Calculated properties

Ga1 Mn1 Ru1 V1 (P4mm); r²SCAN; calculated band gap Eg 0.00 eV
KSrRu2O8 (C2/m); HSE; calculated band gap Eg 0.00 eV
Ra6PuO8 (Fm-3m); r²SCAN+U; calculated band gap Eg 1.67 eV
In1 Rh4 Sb3 Sr2 (P-4m2); r²SCAN; calculated band gap Eg 0.00 eV
C10H8Cl2N2O3S2Sb2 (P-1); r²SCAN+rVV10; calculated band gap Eg 2.98 eV
Ag1 Br4 Te1 (Cccm); HSE; calculated band gap Eg 0.00 eV
C12H12CdCl2N2O2 (P-1); HSE; calculated band gap Eg 3.64 eV
Cu2 Mg1 Sc1 (P4/mmm); r²SCAN; calculated band gap Eg 0.00 eV
FrReBr6 (C2/c); HSE; calculated band gap Eg 0.41 eV
C6H12BO4N2Br (P1); r²SCAN+rVV10; calculated band gap Eg 4.46 eV
C15H13ClN2O3 (P-1); HSE; calculated band gap Eg 2.78 eV
Br3 Cl1 Ru1 (Cmcm); HSE; calculated band gap Eg 1.65 eV
YRh2Cu3 (P6/mmm); r²SCAN; calculated band gap Eg 0.00 eV
As3 Sr2 Zn2 (C2/m); GW (G₀W₀@r²SCAN); calculated band gap Eg 0.80 eV
Br6 Ge1 Li2 Mg1 (R3); r²SCAN+rVV10; calculated band gap Eg 3.61 eV
Sr2BiVO6 (Cmc21); r²SCAN; calculated band gap Eg 3.35 eV
Ta4CuGe (P4/mcc); r²SCAN; calculated band gap Eg 0.00 eV
SrRuPH (P4/nmm); HSE; calculated band gap Eg 0.00 eV
Sr2BiF (Cmce); HSE; calculated band gap Eg 0.77 eV
F11 O1 V4 (P1); HSE; calculated band gap Eg 2.43 eV
InAs (indium arsenide); GW (G₀W₀@HSE06); calculated band gap Eg 0.51 eV; vs experimental value: band gap 0.36 eV (zinc blende)
Al1 O3 V1 (P-1); HSE; calculated band gap Eg 2.89 eV
Au1 Cu1 F4 (P-1); HSE; calculated band gap Eg 2.66 eV
Ca3 Ga1 P3 (Pnma); r²SCAN; calculated band gap Eg 0.93 eV
C6H15BaO13P3 (P-1); r²SCAN+rVV10; calculated band gap Eg 4.02 eV
Cs1 I1 Mn1 O6 (P312); HSE; calculated band gap Eg 4.08 eV
In1 Pt1 Rh1 Zr1 (I-4m2); r²SCAN; calculated band gap Eg 0.00 eV
B1 S1 Se1 (P-1); r²SCAN+rVV10; calculated band gap Eg 1.95 eV
Mg14CoCrO16 (Pmmm); HSE; calculated band gap Eg 0.00 eV
Pt2 Se3 Zn1 (P-3m1); r²SCAN; calculated band gap Eg 0.00 eV
Br3 Cl1 I4 Rb8 (R-3m); r²SCAN+rVV10; calculated band gap Eg 4.31 eV
LaYS3 (P21/m); HSE; calculated band gap Eg 1.54 eV; vs experimental value: band gap 2.0 eV (at an unstated temperature)